Computed values

| Formula | Space group | System | Theory | Remark | Result | experiment |
|---|---|---|---|---|---|---|
| monoclinic Co₂Cu₂Ni | C2/m | - | r²SCAN | - | mean interatomic distance between cobalt and its 12 nearest neighbouring atoms 2.497 Å; mean interatomic distance between copper and its 12 nearest neighbouring atoms 2.506 Å | - |
| Ti3CrCuTe8 | R3m | - | PBEsol+DMFT | - | largest long-lived d-shell local moment in the paramagnetic state 3.452 μ_B; instantaneous d-shell moment (maximum over sites) 3.657 μ_B | - |
| trigonal Ga₇AlTeSe₇ | P3m1 | neutral selenium monovacancy (V_Se) (site 6 of 7), 48-atom cell | HSE06+D3(BJ) | - | theoretical width of the largest electronic gap close to EF 0.838 eV; theoretical energy separation between the highest filled and lowest empty states 0.838 eV | - |
| tetragonal La₃Ga₄Cl | I4/mcm | germanium dopant on a gallium site (Ge_Ga), 1 in 16 | AM05 | doubtful: it includes the strain energy of another functional's geometry | energy of substitution -0.23 eV | - |
| Zr12Al5InN6 | P-62m | - | SCAN+rVV10 | doubtful: it includes the strain energy of another functional's geometry | excess enthalpy over a mechanical mixture of P63/mmc Zr₂InN and P63/mmc Zr₂AlN 1.565 meV atom⁻¹ | - |
| rhombohedral Al₄NP₃ | R3m | arsenic dopant on a phosphorus site (As_P) (site 3 of 3), 1 in 12 | PBEsol+D3(BJ) | doubtful: it includes the strain energy of another functional's geometry | energy of substitution 0.52 eV | - |
| (001) monoclinic La₄RhIn surface | C2/c | 11.2 Å film | PBEsol | - | work function φ 2.75 eV | - |
| hexagonal lanthanum yttrium oxide (LaYO₃) | P-6m2 | chlorine dopant on an oxygen site (Cl_O), 1 in 18 | HSE06 | - | theoretical width of the largest electronic gap close to EF 3.077 eV; theoretical energy separation between the highest filled and lowest empty states 0.000 eV | - |
| InGaS3 | P61 | - | r²SCAN | - | ΔHf -0.82 eV per atom | - |
| fluorite-type PtIn₂ | - | copper dopant on an indium site (Cu_In), 1 in 16 | HSE06 | doubtful | energy of substitution 1.08 eV | - |
| (110) tetragonal Ca₃Mg₄Sc surface | P4/mmm | 5.3 Å film | r²SCAN | - | surface energy γ 0.68 J/m2 | - |
| tetragonal PtPd₃Ge₂Si₂ | P4mm | - | PBEsol | - | length of lattice vector a 3.408 Å; lattice constant c 10.16 Å; theoretical density 10.07 g/cm^3; nearest-neighbor distance averaged over all atoms 2.472 Å; mean interatomic distance between palladium and its 6 nearest neighbouring atoms 2.565 Å | - |
| tetragonal Na₂Fe₂OSe₂ | I4/mmm | - | PBEsol | - | length of lattice vector a 4.004 Å; lattice constant c 14.69 Å; theoretical density 4.678 g/cm^3; nearest-neighbor distance averaged over all atoms 2.349 Å; shortest interatomic contact 2.002 Å | a = 4.107, c = 14.641 Å (300 K, powder X-ray diffraction) |
| Nb₃VTe₈ | - | antimony dopant on a tellurium site (Sb_Te) (next to 2 Nb and 1 V) in a sheet, 4.17% Sb | PBEsol | not the ground state; doubtful: the cells may differ in a second way, such as a distortion that only some of them made, so their differences needn't come from the stated change | density of states within about 0.4 eV of the Fermi energy 0.499 states/eV per atom; spin polarization around the Fermi energy -4.46 %; total magnetic moment per cell 0.148 μ_B; largest local spin magnetic moment μ_spin 0.664 μ_B | - |
| GaAl6As6Sb | R3m | neutral H interstitial, 42-atom cell, from the pure elements | r²SCAN | doubtful | formation energy 2.07 eV | - |
| ZrTi2NiSi4 | Pm | neutral Zr vacancy, 32-atom cell, from the pure elements | HSE06 | doubtful: it includes the strain energy of another functional's geometry | formation energy 3.38 eV | - |
| (110) tetragonal CaMgLaAg surface | P4mm | 5.3 Å film | HISS+SOC | - | density of states within about 0.2 eV of the Fermi energy 0.622 states/eV per atom | - |
| tetragonal CsLiMnTe₂ | I-4m2 | gallium dopant on a manganese site (Ga_Mn), 1 in 5 | r²SCAN | not the ground state | energy of substitution 1.08 eV | - |
| (001) monoclinic Pd₅S₂ surface | C2/c | 13.4 Å film | PBEsol | - | surface energy γ 0.96 J/m2 | - |
| TiGeO4 | Cmmm | - | PBEsol | - | theoretical width of the largest electronic gap close to EF 1.249 eV; theoretical energy separation between the highest filled and lowest empty states 1.249 eV | - |
| orthorhombic V₆MnRu | Amm2 | neutral vanadium antisite on the ruthenium site, 32-atom cell | HSE06 | - | density of states within about 0.4 eV of the Fermi energy 0.780 states/eV per atom | - |
| (100) orthorhombic silver indium selenide surface | - | 11.0 Å film | optB88-vdW | - | VBM depth below vacuum 5.70 eV | - |
| NaMoCl6 | R-3 | neutral Cl interstitial, 32-atom cell | SCAN | - | density of states within about 0.4 eV of the Fermi energy 0.302 states/eV per atom; spin polarization around the Fermi energy 93.14 %; total magnetic moment per cell 3 μ_B; largest local spin magnetic moment μ_spin 0.959 μ_B | - |
| K2CuO2 | I4/mmm | - | HSE06 | - | magnetic moment per atom 0.20 μB/atom | - |